Comparing methods with experiment: volume

C6H3CsN2O6 (P-1): calculated: r2SCAN+rVV10 11.45 Å³/atom | measured: 12.15 Å³/atom (291 K, diffraction)
CsPO2S (P21/c): calculated: r2SCAN meta-GGA 24.25 Å³/atom | measured: 23.69 Å³/atom (diffraction)
C8O4Se2 (Pnnm): calculated: r2SCAN+D4 14.84 Å³/atom; r2SCAN+rVV10 14.51 Å³/atom; r2SCAN+D3(BJ) 14.82 Å³/atom | measured: 15.39 Å³/atom (diffraction)
Sm2NiGa9Ge2 (P4/nmm): calculated: r2SCAN meta-GGA 18.56 Å³/atom | measured: 18.60 Å³/atom (298 K, diffraction)
AlSb2Te2BrCl4 (C2/c): calculated: r2SCAN+rVV10 28.9 Å³/atom | measured: 28.50 Å³/atom (100 K, diffraction)
K2Zn(SO4)2 (P21/c): calculated: r2SCAN meta-GGA 14.57 Å³/atom | measured: 14.58 Å³/atom (293 K, diffraction)
cubic Ca3PCl3: calculated: DFT-LDA 24.29 Å³/atom; HSE06 hybrid DFT 26.47 Å³/atom; mBEEF 26.97 Å³/atom | measured: 26.22 Å³/atom (diffraction)
C10H4Cl5NO2S (P-1): calculated: rev-vdW-DF2 14.93 Å³/atom; r2SCAN+D3(BJ) 15.02 Å³/atom; HSE06+D3(BJ) 15.27 Å³/atom | measured: 15.86 Å³/atom (294 K, diffraction)
cubic Laves phase ThRu2: calculated: GGA-PBEsol 18.07 Å³/atom; r2SCAN meta-GGA 18.57 Å³/atom; GGA-PBE 18.79 Å³/atom | measured: 18.67 Å³/atom (diffraction)
KPrP4O12 (P21): calculated: r2SCAN meta-GGA 13.94 Å³/atom | measured: 13.73 Å³/atom (296 K, diffraction)
LaPdTl (P-62m): calculated: r2SCAN meta-GGA 24.62 Å³/atom | measured: 24.02 Å³/atom (diffraction)
TlSe (I4/mcm): calculated: PET-OMAD-S (machine-learned potential) 27.49 Å³/atom; DFT-LDA 26.08 Å³/atom; GGA-PBE 30.75 Å³/atom | measured: 28.02 Å³/atom (diffraction)